DFT results

At the DFT (PBEsol) level, MgZnO2 (magnesium zinc oxide) (No. 26) (remark: doubtful: it includes the strain energy of another functional's geometry) shows an E_f of -2.06 eV/atom.
According to AM05, L10 NiFe (P4/mmm) (+1.5% biaxial strain in the (001) plane) has an electronic density of states near the Fermi level (within about 0.2 eV) of 0.663 states/eV per atom, a mean carrier speed at the Fermi energy of 4.434 10⁵ m/s, a spin polarisation near the Fermi level of -49.23 % and a largest local magnetic moment (spin contribution) of 2.607 μ_B. Experimentally, unstrained NiFe (alloy, Fm-3m) has an ordered moment of 2.6 μB (for Fe, neutron diffuse scattering).
At the r2SCAN+rVV10 level, Sn2TiTaO6 (tin titanium tantalum oxide) (No. 25) shows an E_f of -2.39 eV/atom.
According to DFT (PBEsol), MgCu2 (Fd-3m) (at 20 GPa) has an electronic density of states near the Fermi level (within about 0.2 eV) of 0.404 states/eV per atom and a T_m of 1527 K. Measurements on MgCu2 (Fd-3m) at ambient pressure find a melting point of 819 °C, or 1092 K (thermal analysis).
According to PBE+D3(BJ), Al2BrClSe2 (No. 25) (+1.2% equibiaxial strain in (001)) (remark: without LO-TO splitting) has a maximum zone-center phonon frequency (no LO-TO splitting) of 378 cm-1.
At the GFN1-xTB (tight binding) level, beta-silicon nitride (optimized under 4 GPa with P63 as input) shows an enthalpy with the I-43d phase taken as zero of -83.63 meV atom⁻¹.
According to DFT (PBEsol), Na3BaLuSe4 (P-43m) (+1% uniaxial strain along [001]) has a hole effective mass (harmonic mean over directions) of 1.179 m_0, a strain energy E_s of 0.229 meV atom⁻¹ and an axial stress under uniaxial loading (tensile positive) of 0.265 GPa.
At the DFT (PBE) level, Co3Cu3Cd2N2 (P-4m2) (+1.6% biaxial strain in the (001) plane) shows a magnetic moment of 0.22 μB per atom.
According to DFT (r2SCAN), the Ta-Co-Al compound TaCo2Al (No. 123) has an E_f of -0.30 eV/atom.
According to DFT (PBEsol), Ba2ZrSnSe6 (barium zirconium tin selenide) (No. 123) has an electronic density of states near the Fermi level (within about 0.2 eV) of 0.404 states/eV per atom.
At the DFT (PBEsol) level, CoAgAl2 (P4/mmm) (-3.6% biaxial strain in the (001) plane, other dimensions held) shows an electronic density of states near the Fermi level (within about 0.2 eV) of 0.399 states/eV per atom, a spin polarisation near the Fermi level of 12.36 %, a largest local magnetic moment (spin contribution) of 0.377 μ_B, a strain energy E_s of 38.83 meV atom⁻¹ and a half-trace of the in-plane stress tensor (compression negative) of -13.60 GPa.
According to AM05, HfN (P63/mmc) has an electronic density of states near the Fermi level (within about 0.2 eV) of 0.377 states/eV per atom and a mean carrier speed at the Fermi energy of 4.986 10⁵ m/s.
According to DFT (PBEsol), gray antimony (Sb) (4.5 GPa) has a length of lattice vector a of 4.240 Å, a c of 10.58 Å, a density of 7.363 g/cc, an avg. NN distance r_NN of 2.910 Å, a shortest Sb–X distance (X in the first shell) of 2.910 Å and a d_max from Sb to its first coordination shell of 2.910 Å. Measurements on Sb (antimony, A7 (arsenic type), R-3m) at ambient pressure find a density of 6.7 g/cm³. Measurements on Sb (rhombohedral, R-3m) at ambient pressure find a = 4.307, c = 11.273 Å (hexagonal axes).
At the DFT (r2SCAN) level, Cs4TlVP4 (cesium thallium vanadium phosphide) (No. 23) shows a calculated direct gap E_g,dir of 0.588 eV.
According to DFT (LDA), In2SeTe (No. 186) has a compression modulus of 27 GPa.
According to HSEsol, Zr3TiO8 (zirconium titanium oxide) (No. 38) (12 GPa) has a calculated bandgap energy of 4.36 eV.